Computed values

* Sr2BN2Br (space group R-3m), neutral Sr vacancy, 24-atom cell: DFT-PBEsol net spin moment of the cell 2.001 μB, largest spin moment on one atom 0.308 μB
* LaTaO4 (space group #36), (010)-oriented surface, 15.0 Å film: DFT-PBE mean distance to the nearest neighbour 2.035 Å, distance between the film's outermost nuclei 13.22 Å, shortest distance between two atoms 1.881 Å
* AlOCl (space group #59), phosphorus substituting for oxygen, 1 in 8: DFT (LDA) (remark: doubtful: it includes the strain energy of another functional's geometry) substitution energy 9.4 eV
* CoNiSi2 (space group P4/mmm), (110) surface, 11.8 Å film: DFT-PBEsol work function 4.8 eV
* ZrW2TiSi4 (space group Pmm2), Bi substituting for Si (next to 6 Si, 1 Ti, 3 W and 2 Zr), 1 in 16: DFT (LDA) substitution energy 2.0 eV
* ordered Zn0.75Cd0.25As2 (space group #21), neutral missing arsenic atom (next to 2 As, 1 Cd and 1 Zn), 24-atom cell, from the pure elements: PET-OMat-S (machine-learned potential) formation energy 0.8 eV
* ordered Zr0.75Ti0.25N (space group #123), neutral missing titanium atom, under +0.75% of biaxial strain in the (001) plane, 32-atom cell: DFT-PBE density of states within about 0.4 eV of the Fermi level 0.337 states/eV per atom
* MnP-type NiSi (space group #62): DFT-PBE volume 12 Å³/atom [observed: volume = 12.10 Å³/atom (diffraction)]
* LuScOs4 (space group #186): WC (remark: doubtful: it includes the strain energy of another functional's geometry) energy of mixing from LuOs2 and ScOs2 in the P63/mmc structure 2.188 meV/atom
* TiWN (space group #156): DFT-PBEsol lattice constant a 2.980 Å, lattice constant c 4.658 Å, density 11.39 g/cm³, mean distance to the nearest neighbour 2.075 Å, shortest distance between two atoms 2.057 Å
* Mo3WGe4Si4 (space group I4mm): DFT-PBEsol formation energy -0.4 eV/atom
* ordered ZnSnSe1.5Te1.5 (space group #8): PBE+D3(BJ) volume 28 Å³/atom